First-principles data

| crystal | space group | system | lab value | theory | V/N [Å³/atom] |
|---|---|---|---|---|---|
| monoclinic Ti3PdGe2Si2 | Pm, no. 6 | - | - | PBEsol | 15.6 |
| cubic Ti2MnO4 | Fd-3m, no. 227 | - | - | CHGNet 0.3.0 (machine-learned potential) | 11.5 |
| cubic Ti2PbBaO6 | Fm-3m, no. 225 | - | - | PBEsol | 12.3 |
| spinel Cr2CuSe4 | - | +0.8% [001] uniaxial strain | unstrained Cr2CuSe4 (Fd-3m): volume = 19.72 Å³/atom (293 K, diffraction) | PBEsol | 19.1 |
| rock-salt ScSb | - | - | volume = 25.14 Å³/atom (diffraction) | SCAN | 25.2 |
| CrPC | R-3m | - | - | vdW-DF-cx | 10.8 |
| tetragonal Fe2As | P4/nmm, no. 129 | - | volume = 13.10 Å³/atom (diffraction) | PET-OMat-S (machine-learned potential) | 13.4 |
| PbGe | P63mc | +0.75% biaxial strain in the (11-20) plane | - | LDA | 29.5 |